Calculated properties

When CsPdCl3 (cesium palladium chloride) (No. 12) is calculated with DD-r²SCANH, the calculated Eg^dir is 5.261 eV.

We ran r²SCAN-L on NiAs-type AuSn and found that its N(E) within ~0.2 eV of EF is 0.327 states/eV per atom and its average vF is 11.42 10⁵ m/s.

We ran r²SCAN+rVV10 on ordered Sn0.5Si0.5O2 (No. 13) and found that its formation enthalpy is -2.39 eV/atom.

We ran PET-OMat-S (machine-learned potential) on the Sr-Ca-Pt-Ga compound SrCaPt2Ga4 (No. 38) and found that its VRH shear modulus G is 27.90 GPa, its E_Hill is 72.97 GPa, its ν_VRH is 0.308, its speed of sound (longitudinal, polycrystalline) is 3.565 km s⁻¹, its transverse sound velocity vt of the polycrystalline aggregate is 1.879 km s⁻¹ and its Debye characteristic temperature from elastic data is 227.0 K.

When Fr2YInI6 (francium yttrium indium iodide) (No. 225) is calculated with hybrid DFT (HSE06), the volume per atom is 51.7 A^3/atom.

We ran G0W0+BSE on fluorite-type SrCl2 (Fm-3m) (-1.6% uniaxial strain along [110]) and found that its binding energy of the first direct exciton is 0.761 eV and its BSE refractive index at 589 nm is 1.778. Experimentally, unstrained SrCl2 (Fm-3m) has a refractive index of 1.65 (at 589 nm).

We ran DFT (PBEsol) on YMoC2 (yttrium molybdenum carbide) (No. 194) and found that its volume per atom is 12.2 A^3/atom.

We ran hybrid DFT (HSE06) on HgCd6SeTe6 (No. 160) and found that its volume per atom is 34.5 A^3/atom.

We ran DFT (r2SCAN) on Al2TeSe4 (No. 87) (at 1.5 GPa) (remark: without LO-TO splitting) and found that its ω_max(Γ) is 424 cm^-1.

When AuCuGa2Te2Se2 (No. 5) is calculated with PET-MAD-S 1.6+D3(BJ) (machine-learned potential), the volume per atom is 25.3 A^3/atom.

When Hf2VCN2 (No. 8) is calculated with vdW-DF3-opt1, the calculated bandgap energy is 0.00 eV.

When PtNiGeSi (No. 25) (at 7.5 GPa) is calculated with DFT (r2SCAN), the volume per atom is 13.3 A^3/atom.

We ran PET-MAD-S 1.6 (machine-learned potential) on aluminum tetraoxycarbide (No. 36) (-1% axial strain in the [010] direction) and found that its volume per atom is 12.3 A^3/atom. In the lab, unstrained Al4CO4 (Cmc21) shows a volume of 12.46 Å³/atom (diffraction).

When dipotassium oxide (No. 136) is calculated with DFT (PBEsol) (remark: without LO-TO splitting), the ω_max(Γ) is 271 cm^-1.

When L12 Fe3Ge (-2% axial strain in the [111] direction) is calculated with hybrid DFT (HSE06), the N(E) within ~0.2 eV of EF is 0.323 states/eV per atom, the spin polarization ratio near the Fermi energy is -24.97 %, the max. atomic spin moment ms is 3.021 μ_B, the strain energy Es is 3.826 meV per atom and the uniaxial stress (tension positive) is -4.817 GPa. Experimentally, unstrained Fe3Ge (Pm-3m) has an ordered moment of 2.2 μB (for Fe, magnetization and Mossbauer spectroscopy).

When Pd2GeSi (Pmc21) (on the lattice of Ni2GeSi) is calculated with HSE12+SOC, the calculated bandgap energy is 0.00 eV.

When SnSi3CGe3 (No. 156) is calculated with SevenNet-0 (machine-learned potential), the K0 is 78 GPa.

When SrGe2I6 (No. 12) is calculated with r²SCAN+rVV10, the lowest zone-centre optic mode frequency (negative when imaginary) is 21.71 cm^-1.

We ran DFT (r2SCAN) on the Ta-Ir-Co compound Ta2IrCo3 (No. 166) (remark: doubtful: the cells may be in different spin or electronic states, so their differences needn't come from the stated change; without LO-TO splitting) and found that its ω_max(Γ) is 360 cm^-1.

When PbCO2Cl (C2/m) (+2% biaxial strain in the (010) plane) is calculated with DFT (PBEsol), the strain energy Es is 2.832 meV per atom and the average in-plane stress (tensile positive) is 1.260 GPa.

When Mg2Zr3TiO10 (magnesium zirconium titanium oxide) (No. 8) is calculated with DFT (r2SCAN), the maximum phonon frequency at Γ (simulation cell) is 742.4 cm^-1 and the mixing enthalpy with respect to Cmcm MgTi2O5 and Cmcm MgZr2O5 is 13.91 meV per atom.

When Sn2Bi2Te4S (No. 8) is calculated with DFT (r2SCAN), the formation enthalpy is -0.23 eV/atom.

We ran DFT (PBEsol) on RbTl2TaO4 (rubidium thallium tantalum oxide) (No. 8) and found that its volume per atom is 21.8 A^3/atom.

We ran TM on Al2InP3 (P6322) (-2.4% biaxial strain in the (10-10) plane) and found that its volume per atom is 17.0 A^3/atom.

When stannite-type CZGSe is calculated with DFT (r2SCAN), the maximum phonon frequency at Γ (simulation cell) is 276.6 cm^-1.

We ran DFT (r2SCAN) on YKSe2 (yttrium potassium selenide) (No. 164) and found that its formation enthalpy is -2.03 eV/atom.

We ran hybrid DFT (HSE06) on ordered PbS0.5Se0.5 (No. 12) (under biaxial strain of -1% in the (001) plane) and found that its calculated bandgap energy is 0.67 eV. Measurements on unstrained PbS0.5Se0.5 (alloy, Fm-3m) find a band gap of 0.33 eV (300 K).

When Na4Zr2Se3S3 (No. 8) is calculated with DFT (PBEsol), the density is 3.641 g/cc, the mean nearest-neighbour distance is 2.615 Å, the lattice parameter a is 21.74 Å, the unit cell dimension b is 3.790 Å, the c is 7.039 Å and the β (conventional cell) is 107.2 °.

When InGa3N3As (No. 156) is calculated with hybrid DFT (HSE06), the volume per atom is 14.9 A^3/atom.

When Ce2Zn2Al4SiGe (No. 38) is calculated with hybrid DFT (HSE06) (remark: doubtful), the volume per atom is 19.4 A^3/atom.

We ran DFT (PBEsol) on AgNiTe2 (silver nickel telluride) (No. 166) and found that its lowest zone-centre optic mode frequency (negative when imaginary) is 73.15 cm^-1, its basal-plane resistivity due to electron-phonon scattering at 300 K is 17.89 μΩ·cm, its 300 K lattice-scattering resistivity along c is 24.50 μΩ·cm, its electron-phonon coupling strength λ is 0.570 and its mean free path of electrons at 300 K is 5.577 nm.

We ran DFT-LDA on YFeSi (yttrium iron silicide) (No. 129) and found that its formation enthalpy is -0.75 eV/atom.